{"formula": "ilmenite MgTiO3", "xc": "NEVPT2", "position of the ³T_2(³F) band of Ni²⁺ [eV]": 1.01, "position of the ³A_2(³F) → ³T_1(³F) band of Ni²⁺ [eV]": 1.70, "Ni(II) ³T1(P) d–d band energy [eV]": 3.31}
{"formula": "Ba4Ta2O9", "sg": "P-6", "xc": "DFT-r2SCAN", "formation enthalpy [eV/atom]": -3.21}
{"formula": "CsRu4P3", "sg": "P4/mmm", "case": "(001) slab, alternative termination", "xc": "r²SCAN+rVV10", "surface energy [J/m²]": 0.77}
{"formula": "HfSnO4", "sg": "Pnc2", "xc": "DFT-r2SCAN", "mean atomic volume [A^3/atom]": 12.1}
{"formula": "Li2P2S6", "sg": "C2/m", "xc": "r²SCAN+D4", "mean atomic volume [A^3/atom]": 20.5, "observed": "volume = 20.67 Å³/atom (diffraction)"}
{"formula": "Ca6GaSbO2", "sg": "Fm-3m", "case": "(110) surface, another cut", "xc": "DFT-r2SCAN", "surface energy [J/m²]": 1.19}
{"formula": "(Zn, Te)-codoped GaSe (10^17.9 and 10^20.7 cm⁻³, respectively) grown at 900 °C and an anion share of 0.7", "xc": "VASP (PBEsol with hybrid band edges)", "log₁₀ of the valence-band hole concentration in cm⁻³": 14.92, "chemical-potential supersaturation [eV]": -0.255}
{"formula": "MoC–HfO2–SiO2 trilayer (HfO2 thickness 1.2 nm, SiO2 thickness 0.4 nm, cap-plane Al count 2, O-plane N count 1)", "xc": "DFT-PBEsol", "work of separation (WoS) [J/m²]": 6.57}
{"formula": "rock-salt TlCl", "sg": "Fm-3m", "xc": "r²SCAN+rVV10", "ρ_calc [g/cm3]": 6.18, "E_hull (compound itself excluded from the hull) [meV/atom]": 38, "cohesive energy [eV/atom]": 3.01, "observed": "density = 6.37 g/cm³ (NaCl structure); TlCl (Pm-3m): cohesive energy = 508 kJ/mol (heats of formation)"}
{"formula": "In displaced from its lattice site in AlAs", "xc": "DFT-PBEsol", "formation energy of the Frenkel defect [eV]": 5.17, "relaxation volume of the defect pair [Å^3]": -4.82}
{"formula": "ordered Ba0.5Sr0.5O", "sg": "P4/nmm", "xc": "DFT-r2SCAN", "total magnetic moment per atom [μB per atom]": 0.00}
{"formula": "LiHfGe", "sg": "P4/nmm", "case": "(110) slab", "xc": "DFT-PBE", "vacuum work function [eV]": 3.28}